NiNb2O6 (space group P21/c) / r2SCAN+U / shear modulus: 71 GPa / Young's modulus: 186 GPa
Ag<sub>3</sub>In<sub>2</sub>V<sub>3</sub>O<sub>12</sub> (space group Ia-3d, #230) / r2SCAN+U / shear modulus: 27 GPa / Young's modulus: 73 GPa
Ge(SeO<sub>4</sub>)<sub>2</sub> (space group P-3, #147) / r2SCAN+D4 / density: 4.29 g/cm³ / energy above competing phases: 95 meV/atom
TcAlGe (space group P4/mmm, #123) / r2SCAN meta-GGA / magnetic moment: 0.00 μB/atom
Cs<sub>3</sub>AsTe<sub>3</sub> (space group C2/c, #15) / r2SCAN+rVV10 / formation energy: -0.94 eV/atom
SrYbZn<sub>2</sub>O<sub>4</sub> (space group P2<sub>1</sub>/c, #14) / r2SCAN meta-GGA (remark: the magnetic order is undecided) / magnetic moment: 0.03 μB/atom
(110) ScHf<sub>2</sub>N<sub>3</sub> surface (space group I4/mmm, #139) / r2SCAN meta-GGA / work function: 1.88 eV
ordered MgSe<sub>0.5</sub>S<sub>0.5</sub> (space group P-4m2, #115) / HSE06 hybrid DFT / theoretical least direct gap: 3.83 eV
LiV2O5 (space group Pnma) / r2SCAN+U / volume: 11.6 Å³/atom [expt.: volume = 11.66 Å³/atom (diffraction)]
Ni<sub>2</sub>Be<sub>2</sub>P (space group P3m1, #156) / r2SCAN meta-GGA / volume: 10.2 Å³/atom
Mg<sub>4</sub>Ni<sub>6</sub>Ge<sub>2</sub>AsO<sub>16</sub> (space group R3m, #160), double counting: following, bands: r2scan, kelvin: 600, wavelength: 5000 / r2SCAN+DMFT at 600 K with no U on the anions, paramagnetic / energy of the lowest plasmon by DMFT, for the best-conducting or the mean polarisation: 1.17 eV
InSn2SbO8 (space group C2/c) / r2SCAN meta-GGA / formation energy: -1.78 eV/atom
Ba2NiTeO6 (space group P-3m1) / r2SCAN+U / theoretical least direct gap: 2.83 eV
CaMnB4 (space group Pbam) / r2SCAN meta-GGA / bulk modulus: 166 GPa
K<sub>2</sub>Cd<sub>2</sub>Te<sub>3</sub> (space group P4<sub>1</sub>2<sub>1</sub>2, #92), temperature: 300 / Boltzmann equation in r2SCAN+rVV10 / mean width of the phonons, as a share of their frequency, in r2SCAN with dispersion forces at 300 K: 10.4 %
VS (space group Cmcm) / r2SCAN+rVV10 / volume: 15.7 Å³/atom [expt.: VS (P63/mmc): volume = 14.21 Å³/atom (diffraction)]
(110) AgZn<sub>2</sub>InTe<sub>4</sub> surface (space group I-42m, #121) / r2SCAN+rVV10 / surface energy: 0.41 J/m2
SrGaAsTe (space group Cmc2<sub>1</sub>, #36) / r2SCAN meta-GGA / formation energy: -0.92 eV/atom
AgGaTeS (space group Pna21), temperature: 300 / Boltzmann equation in PET-MAD, on a structure that the potential relaxed and DFT didn't / share of the lattice thermal conductivity that is tunnelling between modes at 300 K by the Boltzmann equation in a learned potential: 11.45 % / share of the heat-carrying phonons' scattering that is by four-phonon collisions at 300 K by the Boltzmann equation in a learned potential: 18.5 % / free path beyond which half of the heat is carried at 300 K by the Boltzmann equation in a learned potential: 35.0 nm / lattice thermal conductivity along a at 300 K by the Boltzmann equation in a learned potential: 1.00 W/(m K) / lattice thermal conductivity along b at 300 K by the Boltzmann equation in a learned potential: 0.75 W/(m K) / lattice thermal conductivity along c at 300 K by the Boltzmann equation in a learned potential: 0.73 W/(m K)
Ba4PtBi2 (space group I-42d), temperature: 600, bands: hse06, carriers: electrons, doping: 19 / strained cells' stresses (r2SCAN+rVV10) / longitudinal modulus, as AMSET was given it: 47 GPa
CaFe2O4-type strontium yttrate / r2SCAN meta-GGA / lattice thermal conductivity in its best direction at 300 K by the Boltzmann equation in r2SCAN: 7.19 W/(m K)
Cu<sub>2</sub>ZnNiTe<sub>4</sub> (space group I-42m, #121), wavelength: 633, thickness: 10 / r2SCAN+rVV10, for the best-conducting or the mean polarisation / energy of the lowest plasmon for the best-conducting or the mean polarisation: 2.56 eV
VIrGe (space group F-43m, #216), temperature: 300 / Boltzmann equation in r2SCAN / mean lattice thermal conductivity at 300 K by the Boltzmann equation in r2SCAN: 34.20 W/(m K) / lattice thermal conductivity in its worst direction at 300 K by the Boltzmann equation in r2SCAN: 34.20 W/(m K) / ratio of the best direction's lattice thermal conductivity to the worst's at 300 K by the Boltzmann equation in r2SCAN: 1.00 / mean width of the phonons, as a share of their frequency, in r2SCAN at 300 K: 0.3 % / share of the lattice thermal conductivity that is tunnelling between modes at 300 K by the Boltzmann equation in r2SCAN: 0.73 %
LuTe (space group P63/mmc) / r2SCAN+rVV10, from the Fermi surface / mean plasma frequency: 3.66 eV